Simulation summary

Task: estimate the TM result for the (11-20) surface of trigonal RaCd2As2 in P-3m1 (9.1 Å film).
Answer: conduction band minimum below the vacuum level 3.3 eV

Task: estimate the r²SCAN result for the (101) surface of tetragonal Hf2TiRh3 in P4/mmm (8.8 Å film).
Answer: surface energy γ 2.2 J/m^2

Task: estimate the MGGAC result for tetragonal Mg4La3 in I4/mmm.
Answer: electronic density of states near the Fermi level (within about 0.4 eV) 0.940 states/eV per atom

Task: estimate the PBEsol result for rhombohedral Zr3TeSe2 in R32.
Answer: polycrystalline shear wave velocity 3.101 km/s and Debye temperature Θ_D from the average sound velocity 372.7 K

Task: estimate the PBEsol result for a S_As center (site 2 of 3) in triclinic In6As5Sb in P-1 (1 in 10).
Answer: substitutional energy -1.0 eV

Q: What does r²SCAN give for the (100) surface of tetragonal ordered Ta3W0.5Mo0.5 in I4/mmm (9.1 Å film)?
A: The avg. NN distance r_NN is 2.719 Å, the film thickness t from the outermost nuclear positions is 6.709 Å and the closest atom–atom distance is 2.685 Å.

Task: estimate the PBEsol result for tetragonal Ti2RuNiSb2 in I-42d.
Answer: m_e* 0.99 m_e

Task: estimate the HSE06 result for tetragonal In2GeSTe2 in I4mm.
Answer: electronic density of states near the Fermi level (within about 0.2 eV) 0.406 states/eV per atom

Q: What does HSE06 give for Be3Mn4Si3O12S in P-43n (remark: not the ground state)?
A: The computed band gap E_g is 4.2 eV.

Task: estimate the HSE06 result for a Pb_Al center in tetragonal BeAl2SiN4 in I-42m (1 in 16).
Answer: computed widest gap in the density of states around E_F 3.059 eV, computed highest occupied to lowest unoccupied eigenvalue gap 1.138 eV, total spin moment m_s of the cell 1 μ_B and largest local magnetic moment (spin contribution) 0.156 μ_B

Q: What does HSE06 give for the (100) surface of orthorhombic Pd3S in Cmcm (3.7 Å film)?
A: The computed band gap E_g is 0.0 eV.

Q: What does AM05 give for the (10-10) surface of BaLa2Se3 in P-3m1 (11.3 Å film)?
A: The work function Φ is 2.3 eV.

Task: estimate the HSE06 result for a Se_Si center in X1-Lu2SiO5 (1 in 4).
Answer: computed widest gap in the density of states around E_F 4.691 eV and computed highest occupied to lowest unoccupied eigenvalue gap 4.691 eV
Measurements on undoped Lu2SiO5 (C2/c) find an optical gap of 6.6 eV (8 K).

Q: What does PBEsol give for hexagonal Hf4AlC3 in P63/mmc?
A: The electronic density of states near the Fermi level (within about 0.4 eV) is 0.220 states/eV per atom.

Task: estimate the HSE06 result for rhombohedral Ti2ZrMoC4 in R3m.
Answer: electronic density of states near the Fermi level (within about 0.2 eV) 0.182 states/eV per atom

Task: estimate the r²SCAN result for a 2D sheet of monoclinic V2CrS6 in C2/m (1 layer).
Answer: work function Φ 6.0 eV

Task: estimate the HSE06 result for tetragonal Rh4PtAl5 in P4/mmm.
Answer: computed band gap E_g 0.0 eV

Task: estimate the PBE0 result for Na substituting for Ti in TiO2-II in Pbcn (1 in 8) (remark: doubtful).
Answer: computed widest gap in the density of states around E_F 2.644 eV
In experiments on TiO2 (Pbcn), the optical gap is 3.18 eV (nanostructure, roughly, taken as an indirect gap, at an unstated temperature, by EELS and diffuse reflectance, on a nanocrystalline powder).

Task: estimate the PBEsol result for a Vac_Na^{0} center (site 2 of 2) in rhombohedral Na2YInI6 in R3 (30-atom cell, from the pure elements).
Answer: formation enthalpy 2.6 eV

Task: estimate the HSE06 result for a neutral Zr vacancy in ZrNi2Zn3 in P6/mmm (36-atom cell).
Answer: electronic density of states near the Fermi level (within about 0.4 eV) 0.470 states/eV per atom

Q: What does r²SCAN give for monoclinic RbSbO2 in C2/c?
A: The computed minimum direct band gap is 2.567 eV.

Task: estimate the HSE06 result for orthorhombic Ta2InSe2S2 in Imm2.
Answer: electronic density of states near the Fermi level (within about 0.2 eV) 0.286 states/eV per atom

Task: estimate the MACE-MPA-0 (machine-learned potential) result for monoclinic Sr4Cd2Bi3Sb in Cm.
Answer: bulk modulus 26 GPa

Q: What does HSE06 give for the (11-20) surface of trigonal SrGeTeO6 in P312 (7.6 Å film)?
A: The surface energy γ is 1.2 J/m^2.

Task: estimate the SevenNet-l3i5 (machine-learned potential) result for tetragonal AgIn3Sb2Te2 in P-4m2.
Answer: E_form -0.2 eV atom⁻¹

Q: What does HSE06 give for a Ti_Hf center in tetragonal YHfGe in P4/nmm (1 in 8)?
A: The substitutional energy is -0.1 eV.

Task: estimate the HSE06 result for the (110) surface of orthorhombic AgCu9 in Pmmm (6.3 Å film) (remark: doubtful).
Answer: electronic density of states near the Fermi level (within about 0.2 eV) 0.218 states/eV per atom

Task: estimate the HSE06 result for the (110) surface of RuCuZn2 in Fm-3m (4.2 Å film) (remark: doubtful).
Answer: work function Φ 4.3 eV

Task: estimate the SevenNet-l3i5 (machine-learned potential) result for rhombohedral RbZn2BO3Cl2 in R32.
Answer: Hill-averaged shear modulus G_H 12.89 GPa, Hill-averaged Young's modulus 33.80 GPa, C11 82.26 GPa, C12 33.93 GPa, C13 16.41 GPa and C33 25.38 GPa

Task: estimate the r²SCAN+D3(BJ) result for trigonal ordered HfS0.75SeTe0.25 in P3m1.
Answer: electronic density of states near the Fermi level (within about 0.4 eV) 0.185 states/eV per atom

Q: What does vdW-DF3-opt1 give for an Au_Zn^{0} center (site 3 of 3) in orthorhombic Y2Au4Zn5 in Fmmm (33-atom cell, from the pure elements) (remark: doubtful: it includes the strain energy of another functional's geometry)?
A: The formation enthalpy is 0.2 eV.

Task: estimate the r²SCAN result for a N_C^{0} center in tetragonal Ti2VCN2 in I4/mmm (30-atom cell).
Answer: electronic density of states near the Fermi level (within about 0.4 eV) 0.428 states/eV per atom